Calculated properties

Compound	Symmetry	System	Functional	Remark	Result	measured
ScPdNi4	F-43m	-	r²SCAN	-	cell volume per atom 13 Å^3/atom	-
BeZnSe2	I-42d	-	PET-MAD-S 1.6 (machine-learned potential)	-	cell volume per atom 20 Å^3/atom	-
CdZn2S3	I-4m2	-	Stillinger-Weber (force field)	-	C44 27.57 GPa; Poisson's ratio from the Hill-averaged bulk and shear moduli 0.326; v_L (polycrystal) 5.116 km s⁻¹; aggregate shear-wave velocity V_S 2.600 km s⁻¹; elastic-constant Debye temperature T_D 312.8 K	-
Mg2La2Ag2Si3Ge	C2	-	HISS	-	cell volume per atom 21 Å^3/atom	-
TiCo2Pt	P4/mmm	-	r2SCAN+rVV10	doubtful	density of electronic states g(E) within roughly 0.2 eV on either side of the Fermi level 0.528 states/eV per atom; mean Fermi velocity ⟨v_F⟩ 3.106 10⁵ m/s; spin polarization near the Fermi level -89.09 %; maximum local spin moment 1.394 μB	-
La2RuPd	Amm2	-	r²SCAN	-	density of electronic states g(E) within roughly 0.2 eV on either side of the Fermi level 0.448 states/eV per atom; mean Fermi velocity ⟨v_F⟩ 4.048 10⁵ m/s; intraband plasma frequency ω_p (isotropic average) 2.940 eV; direction-averaged resistivity scaling figure of merit (ρ_0λ) 25.69 10⁻¹⁶ Ω m²	-
NaIn3P2Se2	P-4m2	-	PET-OMAD-S (machine-learned potential)	-	heat of formation -0.5 eV atom⁻¹	-
Ca4NPTe	Cmcm	on the lattice of Ca4NAsTe	HISS	-	calculated band gap 2.0 eV	-
Ni2AlGa	P4/mmm	-	r2SCAN+rVV10	-	cell volume per atom 12 Å^3/atom	-
NbW4Mo	P3m1	-	PET-OMat-S (machine-learned potential)	-	shear modulus (VRH average) 113.5 GPa; Young's modulus E in the Hill approximation 298.4 GPa; C11 412.7 GPa; C12 188.1 GPa; C13 201.7 GPa; C33 399.4 GPa	-
ScAl5N6	P-4m2	+0.8% biaxial strain in the (110) plane	r²SCAN	-	cell volume per atom 11 Å^3/atom	-
KScSe2	P-3m1	-	r²SCAN	-	a-axis lattice constant 3.972 angstrom; unit-cell parameter c 7.727 angstrom; ρ 3.806 g/cm^3; nearest-neighbor distance averaged over all atoms 2.879 angstrom	-
CuO	P42/mmc	+2.4% uniaxial strain along [001], other dimensions held	PET-MAD-S 1.6 (machine-learned potential)	-	elastic strain energy 7.579 meV/atom; uniaxial normal stress (compression negative) 9.237 GPa	-
Bi4Se3	R-3m	-	PBEsol	-	cell volume per atom 30 Å^3/atom	volume 30.08 Å³/atom (diffraction)
PtSbSe	Pmn21	-	rev-vdW-DF2	-	density of electronic states g(E) within roughly 0.2 eV on either side of the Fermi level 0.497 states/eV per atom	-
PdAlO2	R-3m	-	r2SCAN+rVV10	-	calculated band gap 0.0 eV	-